First-principles data

r2SCAN predicts that Mo3V2 in Fmmm has a density of 8.880 g/cm³, a mean distance to the nearest neighbour of 2.660 Å and a mean distance from Mo to its 8 nearest neighbours of 2.667 Å.
r2SCAN predicts that HfTa5C6 in P-3m1 has a density of 14.14 g/cm³, a mean distance to the nearest neighbour of 2.237 Å, a lattice constant a of 3.174 Å, a lattice constant c of 15.55 Å and a mean distance from the Hf site to its 6 nearest neighbours of 2.290 Å.
r2SCAN predicts that ordered HgGe0.5Si0.5As2 in I-42m has a density of 6.677 g/cm³, a mean distance to the nearest neighbour of 2.469 Å, a lattice constant a of 5.700 Å, a lattice constant c of 12.27 Å and a mean distance from the Hg site to its 4 nearest neighbours of 2.617 Å.
r2SCAN predicts that Ti3NbMoGe3 in P4mm has a density of 7.006 g/cm³, a mean distance to the nearest neighbour of 2.691 Å, a lattice constant a of 3.790 Å, a lattice constant c of 9.081 Å and a mean distance from the Ge site to its 12 nearest neighbours of 2.889 Å.
r2SCAN predicts that In3MgO in Pm-3m has a density of 5.778 g/cm³, a mean distance to the nearest neighbour of 2.599 Å, a lattice constant a of 4.800 Å and a mean distance from the In site to its 2 nearest neighbours of 2.400 Å.
r2SCAN gives SeTa2 in P4/nmm a density of 12.50 g/cm³, a mean distance to the nearest neighbour of 2.732 Å, a lattice constant a of 3.375 Å, a lattice constant c of 10.29 Å and a mean distance from the Ta site to its 10 nearest neighbours of 2.885 Å. Measurements on SeTa2 (P4/nmm) find a = 3.375, c = 9.832 Å (diffraction).
HSE06 predicts that MgNb2O6 (magnesium metaniobate) in Amm2 has a density of 3.313 g/cm³, a mean distance to the nearest neighbour of 1.854 Å, a lattice constant a of 5.484 Å, a lattice constant b of 5.506 Å, a lattice constant c of 10.16 Å and a mean distance from the Nb site to its first shell of neighbours of 1.881 Å. Measurements on MgNb2O6 (columbite, Pbcn) find a density of 5.04 g/cm³.
r2SCAN predicts that ordered Ga0.2Al0.8N in Imm2 has a density of 3.875 g/cm³, a mean distance to the nearest neighbour of 1.894 Å, a lattice constant a of 3.109 Å, a lattice constant b of 15.54 Å, a lattice constant c of 4.393 Å and a mean distance from the N site to its 4 nearest neighbours of 1.903 Å.
r2SCAN gives HgCdC4N4S4 in I-4 a density of 3.160 g/cm³, a mean distance to the nearest neighbour of 1.476 Å, a lattice constant a of 11.62 Å and a mean distance from the Cd site to its 4 nearest neighbours of 2.178 Å. Measurements on it find a density of 3.3 g/cm³ (single crystal, measured density) and a = 11.487 Å (X-ray diffraction).
r2SCAN gives Ga2O (digallium monoxide) in P63mc a density of 5.218 g/cm³, a mean distance to the nearest neighbour of 2.248 Å, a lattice constant a of 2.973 Å, a lattice constant c of 12.92 Å and a mean distance from the Ga site to its 3 nearest neighbours of 2.423 Å. When Ga2O (phase not stated) is measured, the density is 4.77 g/cm³.
rVV10 predicts that PbSH2 in Cm has a density of 4.794 g/cm³, a mean distance to the nearest neighbour of 1.751 Å, a lattice constant a of 7.079 Å, a lattice constant b of 4.048 Å, a β of the conventional cell of 112.2 ° and a mean distance from the Pb site to its 3 nearest neighbours of 2.750 Å.
HSE06 predicts that SnZn3Se2STe in Cm has a density of 5.098 g/cm³, a mean distance to the nearest neighbour of 2.488 Å, a lattice constant a of 8.109 Å, a lattice constant b of 8.455 Å, a lattice constant c of 6.068 Å and a β of the conventional cell of 97.92 °.
r2SCAN predicts that BaWF6 in Fm-3m (+2% uniaxial strain along [001]) has a density of 3.762 g/cm³, a mean distance to the nearest neighbour of 2.044 Å, a shortest distance from Ba to its first shell of neighbours of 2.580 Å, a longest distance from Ba to its first shell of neighbours of 2.678 Å and a mean transverse strain of -0.157 %.
PBEsol gives NbNiB4 in Cmmm a density of 6.478 g/cm³, a mean distance to the nearest neighbour of 1.875 Å, a lattice constant a of 7.072 Å, a lattice constant b of 9.014 Å, a lattice constant c of 3.134 Å and a mean distance from the Nb site to its 14 nearest neighbours of 2.522 Å.
r2SCAN predicts that ordered Cd0.2Zn0.8O in R3m has a density of 5.988 g/cm³, a mean distance to the nearest neighbour of 1.980 Å, a lattice constant a of 3.274 Å, a lattice constant c of 40.68 Å and a mean distance from the O site to its 4 nearest neighbours of 2.018 Å.
r2SCAN predicts that Lu2Pd2PBiO2 in P4mm has a density of 9.647 g/cm³, a mean distance to the nearest neighbour of 2.335 Å, a lattice constant a of 3.872 Å, a lattice constant c of 9.586 Å and a mean distance from the Lu site to its 4 nearest neighbours of 2.199 Å.